DFT results

formula & space group & case & measured & theory & remark & result \\
\hline
ZnBi2O6 & P42/mnm & +3% biaxial strain in the (001) plane & unstrained ZnBi2O6 (trirutile, P42/mnm): a = 4.841, c = 9.751 Å (X-ray diffraction) & PBE & - & unit-cell parameter a 5.088 Å; unit cell dimension c 9.728 Å; calculated density 7.642 g/cm³; average nearest-neighbor distance 2.125 Å; smallest first-neighbour distance of oxygen 2.110 Å; longest O–X distance (X = first-shell neighbor) 2.216 Å \\
tetragonal Fe3Co3Zn2C2 & P4mm, No. 99 & -1% (001) biaxial strain & - & PBEsol & - & unit-cell parameter a 3.669 Å; unit cell dimension c 7.456 Å; calculated density 8.256 g/cm³; average nearest-neighbor distance 1.991 Å; smallest first-neighbour distance of carbon 1.835 Å; longest C–X distance (X = first-shell neighbor) 1.874 Å \\
trigonal Ti2W2AlC3 & P3m1, No. 156 & +0.5% (0001) biaxial strain & - & r2SCAN & - & unit-cell parameter a 3.063 Å; unit cell dimension c 23.64 Å; calculated density 9.104 g/cm³; average nearest-neighbor distance 2.215 Å; smallest first-neighbour distance of aluminum 2.779 Å; longest Al–X distance (X = first-shell neighbor) 3.063 Å \\
orthorhombic Bi2Se3 & Pnma, No. 62 & - & a = 11.83, b = 4.09, c = 11.62 Å (diffraction, on the paper's own axes); Bi2Se3 (hexagonal, R-3m): density 7.5 g/cm³ (298 K) & PBE+D3(BJ) & - & unit-cell parameter a 11.64 Å; b 4.115 Å; unit cell dimension c 11.42 Å; calculated density 7.947 g/cm³; average nearest-neighbor distance 2.809 Å; smallest first-neighbour distance of bismuth 2.759 Å \\
BaZrNi10 & P6/mmm & +2% biaxial strain in the (0001) plane & - & PBE & - & unit-cell parameter a 5.003 Å; unit cell dimension c 7.912 Å; calculated density 7.897 g/cm³; average nearest-neighbor distance 2.497 Å; smallest first-neighbour distance of nickel 2.399 Å; longest Ni–X distance (X = first-shell neighbor) 2.888 Å \\
rhombohedral TiBiFe2O6 & R3, No. 146 & -1.5% [11-20] uniaxial strain & - & PBE & doubtful: the cells may differ in a second way, such as a distortion that only some of them made, so their differences needn't come from the stated change & unit-cell parameter a 5.336 Å; unit cell dimension c 14.50 Å; calculated density 6.544 g/cm³; average nearest-neighbor distance 1.978 Å; smallest first-neighbour distance of oxygen 1.899 Å; longest O–X distance (X = first-shell neighbor) 2.302 Å \\
tetragonal InGa2ScN4 & P-42m, No. 111 & - & - & PBEsol & - & unit-cell parameter a 4.660 Å; unit cell dimension c 4.798 Å; calculated density 5.661 g/cm³; average nearest-neighbor distance 2.006 Å; smallest first-neighbour distance of nitrogen 1.972 Å; longest N–X distance (X = first-shell neighbor) 2.141 Å \\
monoclinic CuGaI4 & P2/m, No. 10 & - & - & r2SCAN+D3(BJ) & - & unit-cell parameter a 6.710 Å; b 4.018 Å; unit cell dimension c 6.905 Å; calculated density 5.716 g/cm³; average nearest-neighbor distance 2.787 Å; β (conventional cell) 90.22 deg \\
orthorhombic ZrWSi2 & Pmmm, No. 47 & - & - & r2SCAN & - & unit-cell parameter a 3.536 Å; b 3.895 Å; unit cell dimension c 4.653 Å; calculated density 8.583 g/cm³; average nearest-neighbor distance 2.630 Å; smallest first-neighbour distance of silicon 2.630 Å \\
orthorhombic ZrSi2O6 & C222, No. 21 & at 2 gigapascals & - & PBEsol & - & unit-cell parameter a 5.153 Å; b 9.818 Å; unit cell dimension c 5.975 Å; calculated density 2.674 g/cm³; average nearest-neighbor distance 1.651 Å; Zr-site bond length averaged over the 4 nearest neighbours 1.938 Å \\
monoclinic WMoN2 & Cc, No. 9 & -3% (001) biaxial strain & - & r2SCAN & - & unit-cell parameter a 5.568 Å; b 9.738 Å; unit cell dimension c 5.787 Å; calculated density 13.03 g/cm³; average nearest-neighbor distance 2.143 Å; smallest first-neighbour distance of nitrogen 2.130 Å \\
tetragonal TiNb3Ru4 & P4/mmm, No. 123 & -3.6% (001) biaxial strain & - & PBE & - & unit-cell parameter a 6.132 Å; unit cell dimension c 3.302 Å; calculated density 9.774 g/cm³; average nearest-neighbor distance 2.708 Å; smallest first-neighbour distance of niobium 2.725 Å; longest Nb–X distance (X = first-shell neighbor) 3.302 Å \\